Compound	Symmetry	System	Method	Remark	Computed E<sub>g</sub> [eV]	expt.
AlB<sub>2</sub>N<sub>2</sub>P	I-4m2, #119	-	DD-RSH-CAM	-	2.30	-
thortveitite-type Sc<sub>2</sub>Ge<sub>2</sub>O<sub>7</sub>	-	-1.5% (100) biaxial strain	HSE06	-	6.36	-
Mg<sub>3</sub>Zn<sub>2</sub>Se<sub>5</sub>	R-3m, #166	-	GW (G₀W₀@r2SCAN)	-	1.66	-
SrMgAu2	P4/mmm	-	HSE06	-	0.00	-
L12 CrNi<sub>3</sub>	-	under uniaxial strain of +2% in the [001] direction	WC	-	0.00	-
VTaNbC3	P4mm	-	HSE06	-	0.00	-
Sc<sub>2</sub>In<sub>2</sub>Se<sub>5</sub>S	Cm, #8	-	HSE06+D3(BJ)	-	1.68	-
CdHgS2	I-42d	+1.5% biaxial strain in the (100) plane	PBEsol+D3(BJ)	doubtful: the gap is so narrow that the bands may be crossed or inverted	0.09	-
Sc<sub>2</sub>SiGe	Amm2, #38	+3.38% shear, axes [010] and [001]	N12-SX	-	0.00	-
Ti<sub>2</sub>Ru<sub>3</sub>P<sub>2</sub>	R3m, #160	-	HSE06	-	1.10	-
CaTlInCl<sub>4</sub>	Cm, #8	-	PBEsol	-	2.99	-
zincblende MgTe	-	+0.8% (001) biaxial strain	LDA	-	2.35	unstrained MgTe (F-43m): band gap 3.6 eV
CaLa2Zn3	P4/mmm	-	r2SCAN+SOC	-	0.00	-
Cs<sub>4</sub>AuAgAs<sub>2</sub>	C2/m, #12	-	evGW@r2SCAN	-	1.93	-
Na<sub>2</sub>HgSiSe<sub>4</sub>	I-42m, #121	-	HISS	-	2.01	-
SrPdH<sub>4</sub>	Immm, #71	+4.5% shear, axes [001] and [100]	HSEsol	-	2.11	-
MgCd<sub>5</sub>S<sub>6</sub>	C222, #21	-	HSE06	-	2.46	-
cubic MnZrF<sub>6</sub>	-	+1% (001) biaxial strain	r2SCAN+rVV10	-	3.43	-
WSSe	R3m	+1.5% biaxial strain in the (0001) plane	HSE06+D3(BJ)	-	1.23	WSSe (R3m): optical gap 1.84 eV (film, 1 layer, photoluminescence band centre)
B<sub>4</sub>P<sub>2</sub>AsSb	P-4m2, #115	-	mBJ	-	1.28	-
ScRhCuSi	F-43m, #216	constrained to the ScRhCuAl lattice	OFR2	-	0.00	-
LiNO2	No. 44	-	GAM	-	2.35	-
Ag<sub>2</sub>TlBiCl<sub>6</sub>	R3, #146	-	DD-PBE0	-	4.71	-
AlB2	P6/mmm	-0.5% uniaxial strain along [0001]	rSCAN	-	0.00	-